Q: What does r2SCAN+rVV10 give for cubic Rb2CaSnF6 (Fm-3m, cubic)?
A: The volume per atom is 18.8 Å³ per atom.

Q: What does DFT-r2SCAN give for rhombohedral Sn4SbAsTe4 (R-3m, rhombohedral)?
A: The volume per atom is 30.8 Å³ per atom.

Q: What does DFT-r2SCAN give for Y2Ag2Au (I4/mmm)?
A: The volume per atom is 22.0 Å³ per atom.

Q: What does DFT-r2SCAN give for trigonal NiAuSn2 (P-3m1, trigonal)?
A: The volume per atom is 19.5 Å³ per atom.

Task: estimate the DFT-PBE result for rhombohedral Na2LiHSe2 (R3m, rhombohedral).
Answer: volume per atom 20.8 Å³ per atom

Task: estimate the DFT-r2SCAN result for trigonal Rb4WRe2O12 (P-3, trigonal).
Answer: volume per atom 19.6 Å³ per atom

Task: estimate the DFT-PBEsol result for tetragonal LaZn2Si2 (I4/mmm, tetragonal).
Answer: volume per atom 18.1 Å³ per atom

Q: What does r2SCAN+rVV10 give for orthorhombic MgIn2SnP4 (Pmn21, orthorhombic)?
A: The volume per atom is 25.1 Å³ per atom.

Q: What does DFT-r2SCAN give for cubic VTc (Pm-3m, cubic)?
A: The volume per atom is 13.6 Å³ per atom.
As measured, it has a volume of 13.77 Å³/atom (diffraction).

Q: What does optB86b-vdW give for SiI2 (Pnma)?
A: The volume per atom is 37.0 Å³ per atom.

Task: estimate the DFT-r2SCAN result for rhombohedral BaCu2Ga (R-3m, rhombohedral).
Answer: volume per atom 22.5 Å³ per atom

Task: estimate the DFT-r2SCAN result for monoclinic ScOI (P21/c, monoclinic).
Answer: volume per atom 23.6 Å³ per atom

Task: estimate the DFT-r2SCAN result for rhombohedral AlSbO3 (R-3, rhombohedral).
Answer: volume per atom 14.9 Å³ per atom

Q: What does DFT-HSE06 give for rhombohedral NaAlS2 (R-3m, rhombohedral)?
A: The volume per atom is 17.9 Å³ per atom.

Q: What does DFT-r2SCAN give for tetragonal TlNi2S2 (I4/mmm, tetragonal)?
A: The volume per atom is 18.3 Å³ per atom.
In experiments on TlNi2S2 (I4/mmm), the volume is 18.36 Å³/atom (diffraction).

Q: What does DFT-r2SCAN give for cubic Rh3Sn (Pm-3m, cubic)?
A: The volume per atom is 15.1 Å³ per atom.

Q: What does DFT-r2SCAN give for hexagonal Hf6PtAl2 (P-62m, hexagonal)?
A: The volume per atom is 20.1 Å³ per atom.

Q: What does r2SCAN+rVV10 give for Ti3Mo3Al2 (R32)?
A: The volume per atom is 15.6 Å³ per atom.

Q: What does r2SCAN+rVV10 give for tetragonal RbPt4Si4 (I4/m, tetragonal)?
A: The volume per atom is 18.2 Å³ per atom.

Task: estimate the DFT-r2SCAN result for ScAuAl (P-62m).
Answer: volume per atom 18.4 Å³ per atom

Q: What does DFT-r2SCAN give for tetragonal LaGaSb2 (I-42d, tetragonal)?
A: The volume per atom is 27.9 Å³ per atom.

Task: estimate the DFT-r2SCAN result for cubic CuHg4 (Im-3m, cubic).
Answer: volume per atom 23.6 Å³ per atom

Q: What does DFT-HSE06 give for rhombohedral MgCdTi2O6 (R3, rhombohedral)?
A: The volume per atom is 10.9 Å³ per atom.

Q: What does r2SCAN+rVV10 give for LiAsSe2 (Cc)?
A: The volume per atom is 21.9 Å³ per atom.
Measurements on it find a volume of 21.74 Å³/atom (100 K, diffraction).